Q: What does PET-OMat-S (machine-learned potential) give for SnNiCuAg [Pm]?
A: The G_VRH is 29.32 GPa, the Young's modulus (Voigt–Reuss–Hill average) is 80.51 GPa and the isotropic Poisson ratio (VRH) is 0.373.

Task: estimate the SevenNet-0 (machine-learned potential) result for NbTiBa2O6 [P4/mmm].
Answer: G_VRH 81.03 GPa, Young's modulus (Voigt–Reuss–Hill average) 207.0 GPa, second-order elastic constant C11 261.4 GPa, second-order elastic constant C12 95.49 GPa, second-order elastic constant C13 103.6 GPa and second-order elastic constant C33 268.3 GPa

Task: estimate the PET-OMAD-S (machine-learned potential) result for CsCl-type MgLi.
Answer: G_VRH 15.37 GPa, Young's modulus (Voigt–Reuss–Hill average) 38.32 GPa, isotropic Poisson ratio (VRH) 0.247, longitudinal sound velocity vl (polycrystalline) 5.906 km/s, transverse elastic wave velocity in the polycrystal 3.425 km/s and Debye temperature derived from elastic moduli 418.3 K

Task: estimate the PET-OMat-S (machine-learned potential) result for AlGa3Sb4 [P-43m].
Answer: G_VRH 30.09 GPa, Young's modulus (Voigt–Reuss–Hill average) 74.45 GPa, ΔH_mix relative to GaSb (F-43m) and AlSb (F-43m) 1.220 meV/atom, isotropic Poisson ratio (VRH) 0.237, HV (empirical estimate) 4.544 GPa and longitudinal sound velocity vl (polycrystalline) 4.183 km/s

Task: estimate the MACE-MPA-0 (machine-learned potential) result for ordered ScAl0.5In0.5O3 [R3].
Answer: G_VRH 82.39 GPa, Young's modulus (Voigt–Reuss–Hill average) 213.5 GPa, highest Gamma-point phonon wavenumber of the calculated cell 634.0 cm⁻¹, ΔH_mix relative to ScInO3 (R3c) and ScAlO3 (R3c) 25.34 meV/atom, isotropic Poisson ratio (VRH) 0.296 and longitudinal sound velocity vl (polycrystalline) 7.713 km/s

Q: What does PET-MAD-S 1.6 (machine-learned potential) give for Al2CuIr [P4/mmm]?
A: The G_VRH is 83.38 GPa, the Young's modulus (Voigt–Reuss–Hill average) is 212.0 GPa, the second-order elastic constant C11 is 258.9 GPa, the second-order elastic constant C12 is 105.5 GPa, the second-order elastic constant C13 is 125.3 GPa and the second-order elastic constant C33 is 177.5 GPa.

Task: estimate the PET-OMAD-S+D3(BJ) (machine-learned potential) result for ordered Hf0.5Zr0.5Br4 [P2].
Answer: G_VRH 8.83 GPa, Young's modulus (Voigt–Reuss–Hill average) 22.16 GPa, highest Gamma-point phonon wavenumber of the calculated cell 282.6 cm⁻¹, ΔH_mix relative to ZrBr4 (P2/c) and HfBr4 (P2/c) -0.287 meV/atom and isotropic Poisson ratio (VRH) 0.254

Task: estimate the PET-OMat-S (machine-learned potential) result for Ti5CN4 [Immm].
Answer: G_VRH 169.0 GPa, Young's modulus (Voigt–Reuss–Hill average) 418.7 GPa, isotropic Poisson ratio (VRH) 0.239, longitudinal sound velocity vl (polycrystalline) 9.688 km/s, transverse elastic wave velocity in the polycrystal 5.676 km/s and Debye temperature derived from elastic moduli 877.7 K
As measured, Ti5CN4 (alloy, Fm-3m) has a Young's modulus of 451 GPa (298 K, sound velocity) and a Poisson's ratio of 0.212 (298 K, sound velocity).

Task: estimate the GGA-PBE result for In2PO5 [P-1].
Answer: G_VRH 43.36 GPa, Young's modulus (Voigt–Reuss–Hill average) 110.3 GPa, isotropic Poisson ratio (VRH) 0.272, longitudinal sound velocity vl (polycrystalline) 5.074 km/s, transverse elastic wave velocity in the polycrystal 2.838 km/s and Debye temperature derived from elastic moduli 398.7 K

Task: estimate the PET-OMAD-S (machine-learned potential) result for ordered Al0.75Ga0.25Sb [P-43m].
Answer: G_VRH 28.59 GPa, Young's modulus (Voigt–Reuss–Hill average) 71.34 GPa, ΔH_mix relative to GaSb (F-43m) and AlSb (F-43m) 2.940 meV/atom, isotropic Poisson ratio (VRH) 0.248, HV (empirical estimate) 4.317 GPa and longitudinal sound velocity vl (polycrystalline) 4.321 km/s

Task: estimate the PET-OMat-S+D3(BJ) (machine-learned potential) result for In2Ga2AlP4As [Cm].
Answer: G_VRH 38.56 GPa, Young's modulus (Voigt–Reuss–Hill average) 98.17 GPa, highest Gamma-point phonon wavenumber of the calculated cell 431.9 cm⁻¹, ΔH_mix relative to Ga4AlP4As (Cm) and In4AlP4As (Cm) 11.29 meV/atom, isotropic Poisson ratio (VRH) 0.273 and HV (empirical estimate) 5.823 GPa

Q: What does PET-OMat-S (machine-learned potential) give for MnZrBa2O6 [P4/mmm] (remark: not the ground state)?
A: The G_VRH is 93.46 GPa, the Young's modulus (Voigt–Reuss–Hill average) is 228.2 GPa, the second-order elastic constant C11 is 280.8 GPa, the second-order elastic constant C12 is 82.01 GPa, the second-order elastic constant C13 is 69.68 GPa and the second-order elastic constant C33 is 229.0 GPa.

Task: estimate the SevenNet-l3i5+D3(BJ) (machine-learned potential) result for Rb4CaCd3Cl12 [Im-3m].
Answer: G_VRH 13.62 GPa, Young's modulus (Voigt–Reuss–Hill average) 35.55 GPa, highest Gamma-point phonon wavenumber of the calculated cell 278.3 cm⁻¹, isotropic Poisson ratio (VRH) 0.305, longitudinal sound velocity vl (polycrystalline) 3.852 km/s and transverse elastic wave velocity in the polycrystal 2.039 km/s

Task: estimate the SevenNet-0 (machine-learned potential) result for YGe2TaO8 [I-4].
Answer: G_VRH 69.69 GPa, Young's modulus (Voigt–Reuss–Hill average) 186.7 GPa, second-order elastic constant C11 344.0 GPa, second-order elastic constant C12 161.2 GPa, second-order elastic constant C13 130.3 GPa and second-order elastic constant C33 247.5 GPa

Q: What does SevenNet-0 (machine-learned potential) give for TaW6 [Fmmm]?
A: The G_VRH is 31.98 GPa, the Young's modulus (Voigt–Reuss–Hill average) is 92.34 GPa, the isotropic Poisson ratio (VRH) is 0.444, the longitudinal sound velocity vl (polycrystalline) is 4.136 km/s, the transverse elastic wave velocity in the polycrystal is 1.316 km/s and the Debye temperature derived from elastic moduli is 175.2 K.

Task: estimate the GFN1-xTB (tight binding) result for Sn5GeSi2 [Cm].
Answer: G_VRH 19.12 GPa, Young's modulus (Voigt–Reuss–Hill average) 51.79 GPa, highest Gamma-point phonon wavenumber of the calculated cell 347.6 cm⁻¹, ΔH_mix relative to Ge3Si (R3m) and Sn3Si (R3m) -93.70 meV/atom, isotropic Poisson ratio (VRH) 0.354 and HV (empirical estimate) 2.887 GPa

Task: estimate the r²SCAN result for ordered Si0.375Ge0.625 [P-43m].
Answer: G_VRH 61.62 GPa, Young's modulus (Voigt–Reuss–Hill average) 147.5 GPa, isotropic Poisson ratio (VRH) 0.197, HV (empirical estimate) 9.305 GPa, longitudinal sound velocity vl (polycrystalline) 6.173 km/s and transverse elastic wave velocity in the polycrystal 3.792 km/s

Q: What does MACE-MPA-0 (machine-learned potential) give for ordered ScAl0.5Ga0.5O3 [R3]?
A: The G_VRH is 86.39 GPa, the Young's modulus (Voigt–Reuss–Hill average) is 224.0 GPa, the highest Gamma-point phonon wavenumber of the calculated cell is 643.6 cm⁻¹, the ΔH_mix relative to ScAlO3 (R32) and ScGaO3 (R32) is -2.612 meV/atom, the isotropic Poisson ratio (VRH) is 0.296 and the longitudinal sound velocity vl (polycrystalline) is 8.228 km/s.

Task: estimate the EAM (force field) result for Pt3Pd5 [I4/mmm].
Answer: G_VRH 63.05 GPa, Young's modulus (Voigt–Reuss–Hill average) 174.8 GPa, highest Gamma-point phonon wavenumber of the calculated cell 225.7 cm⁻¹, alloy formation energy referenced to the Fm-3m phases of platinum and palladium 14.40 meV/atom, isotropic Poisson ratio (VRH) 0.386 and longitudinal sound velocity vl (polycrystalline) 4.641 km/s

Task: estimate the MACE-MPA-0+D3(BJ) (machine-learned potential) result for Ga6As2Sb3P [Cm].
Answer: G_VRH 31.76 GPa, Young's modulus (Voigt–Reuss–Hill average) 81.87 GPa, highest Gamma-point phonon wavenumber of the calculated cell 325.4 cm⁻¹ and ΔH_mix relative to Ga3AsSb2 (Cmc21) and Ga3AsP2 (Cmc21) 23.28 meV/atom

Q: What does PET-OMAD-S+D3(BJ) (machine-learned potential) give for ordered Al0.5Ga0.5Te0.5Se0.25S0.25 [P3m1]?
A: The G_VRH is 19.18 GPa, the Young's modulus (Voigt–Reuss–Hill average) is 48.84 GPa, the second-order elastic constant C11 is 82.21 GPa, the second-order elastic constant C12 is 24.76 GPa, the second-order elastic constant C13 is 15.30 GPa and the second-order elastic constant C33 is 56.22 GPa.

Q: What does MACE-MPA-0 (machine-learned potential) give for ZrHf5C3N3 [Cm]?
A: The G_VRH is 140.8 GPa, the Young's modulus (Voigt–Reuss–Hill average) is 359.4 GPa, the highest Gamma-point phonon wavenumber of the calculated cell is 639.7 cm⁻¹ and the ΔH_mix relative to Zr2CN (C2/m) and Hf2CN (C2/m) is -2.664 meV/atom.

Task: estimate the PET-OMat-S (machine-learned potential) result for ordered Hg0.8Zn0.2Se [R3m].
Answer: G_VRH 15.78 GPa, Young's modulus (Voigt–Reuss–Hill average) 42.17 GPa, second-order elastic constant C11 67.41 GPa, second-order elastic constant C12 31.11 GPa, second-order elastic constant C13 28.33 GPa and second-order elastic constant C33 75.83 GPa

Task: estimate the GGA-PBE result for diamond cubic Si [Fd-3m].
Answer: G_VRH 62.69 GPa, Young's modulus (Voigt–Reuss–Hill average) 152.3 GPa, second-order elastic constant C11 153.2 GPa, second-order elastic constant C12 56.79 GPa, second-order elastic constant C44 74.76 GPa and isotropic Poisson ratio (VRH) 0.214
When it is measured, the shear modulus is 68.1 GPa (isotropic-solid value), the Young's modulus is 169 GPa (diamond, 298 K, in the (111) plane), the C11 is 166 GPa (single crystal, 300 K), the C12 is 64 GPa (cubic, single crystal, 298 K, adiabatic), the C44 is 80 GPa (cubic, single crystal, 298 K, adiabatic) and the Poisson's ratio is 0.22 (polycrystal, polysilicon).

Q: What does GGA-PBE give for Pb6SeS5 [C2/m]?
A: The G_VRH is 29.42 GPa, the Young's modulus (Voigt–Reuss–Hill average) is 74.18 GPa, the isotropic Poisson ratio (VRH) is 0.261, the longitudinal sound velocity vl (polycrystalline) is 3.496 km/s and the transverse elastic wave velocity in the polycrystal is 1.990 km/s.

Task: estimate the PET-OMat-S (machine-learned potential) result for Ag3CuMg2 [R-3m].
Answer: G_VRH 22.78 GPa, Young's modulus (Voigt–Reuss–Hill average) 61.77 GPa, highest Gamma-point phonon wavenumber of the calculated cell 261.6 cm⁻¹, isotropic Poisson ratio (VRH) 0.356, longitudinal sound velocity vl (polycrystalline) 3.934 km/s and transverse elastic wave velocity in the polycrystal 1.861 km/s

Task: estimate the SevenNet-0 (machine-learned potential) result for PbCdRh2Ge2 [Cm].
Answer: G_VRH 14.14 GPa, Young's modulus (Voigt–Reuss–Hill average) 40.48 GPa and highest Gamma-point phonon wavenumber of the calculated cell 209.7 cm⁻¹

Q: What does GGA-PBE give for B1 BaO?
A: The G_VRH is 37.65 GPa, the Young's modulus (Voigt–Reuss–Hill average) is 95.43 GPa, the second-order elastic constant C11 is 121.1 GPa, the second-order elastic constant C12 is 41.94 GPa, the second-order elastic constant C44 is 36.42 GPa and the isotropic Poisson ratio (VRH) is 0.267.
In the lab, it shows a shear modulus of 36.7 GPa, a C11 of 126.1 GPa (experimental value quoted from Madelung's handbook), a C12 of 50 GPa (experimental value quoted from Madelung's handbook), a C44 of 34.4 GPa (rocksalt) and a Poisson's ratio of 0.297 (isotropic average of measured elastic constants).

Q: What does GFN1-xTB (tight binding) give for rock salt GaAs [Fm-3m]?
A: The G_VRH is 24.63 GPa, the Young's modulus (Voigt–Reuss–Hill average) is 66.12 GPa, the second-order elastic constant C11 is 130.8 GPa, the second-order elastic constant C12 is 39.51 GPa and the second-order elastic constant C44 is 15.87 GPa.
Experimentally, GaAs (F-43m) has a shear modulus of 46.6 GPa. Experimentally, GaAs (zincblende, F-43m) has a Young's modulus of 120 GPa.

Task: estimate the r²SCAN result for BaCaW2O8 [I-4].
Answer: G_VRH 28.61 GPa, Young's modulus (Voigt–Reuss–Hill average) 75.64 GPa, highest Gamma-point phonon wavenumber of the calculated cell 938.5 cm⁻¹, ΔH_mix relative to CaWO4 (I41/a) and BaWO4 (I41/a) 36.88 meV/atom, isotropic Poisson ratio (VRH) 0.322 and longitudinal sound velocity vl (polycrystalline) 4.181 km/s

Q: What does PET-OMat-S+D3(BJ) (machine-learned potential) give for Y2Sc2InN5 [C2/m]?
A: The G_VRH is 114.0 GPa and the Young's modulus (Voigt–Reuss–Hill average) is 280.4 GPa.

Task: estimate the PBEsol+D3 result for InGa3Sb4 [Amm2] (remark: doubtful).
Answer: G_VRH 25.47 GPa, Young's modulus (Voigt–Reuss–Hill average) 65.68 GPa, isotropic Poisson ratio (VRH) 0.289 and HV (empirical estimate) 3.847 GPa